At the DFT (PBE) level, Mn₂Ir₄HgGe in R3̄m (at the lattice parameters of Mn₂Co₄HgGe) shows a computed band gap E_g of 0.00 eV. According to DFT (PBEsol), a free-standing 2D crystal of MgNiCl₄ has a computed band gap E_g of 1.14 eV. At the r2SCAN+rVV10 level, FeNiO₂ in P4/mmm (biaxially strained by -0.75% in the (001) plane) shows a computed band gap E_g of 0.00 eV. Measurements on unstrained BaTiO3 (Pm-3m) find a band gap of 3.41 eV (thermal gap from high-temperature equilibrium conductivity (above 600 C), conductivity minimum vs PO2). At the DFT (PBE) level, cubic barium metatitanate (+1% strain applied along the [110] axis) shows a computed band gap E_g of 1.79 eV. According to r2SCAN meta-GGA, CrMnPt₂Cd₂ in Pm has a computed band gap E_g of 0.00 eV. According to DFT (PBEsol), CdGeS₂ in I4/mcm (at the lattice parameters of CdSnS₂) has a computed band gap E_g of 0.00 eV. According to PBEsol0, In5GaAs6 in P-4m2 (at 1 GPa) has a computed band gap E_g of 1.16 eV. In experiments on MgZnO2 (alloy, P63mc), the band gap is 4.5 eV (film). At the HSE06@PBE level, MgZnO₂ in R3̄m ((0001) in-plane biaxial strain of +2%, no out-of-plane cell relaxation) shows a computed band gap E_g of 3.90 eV.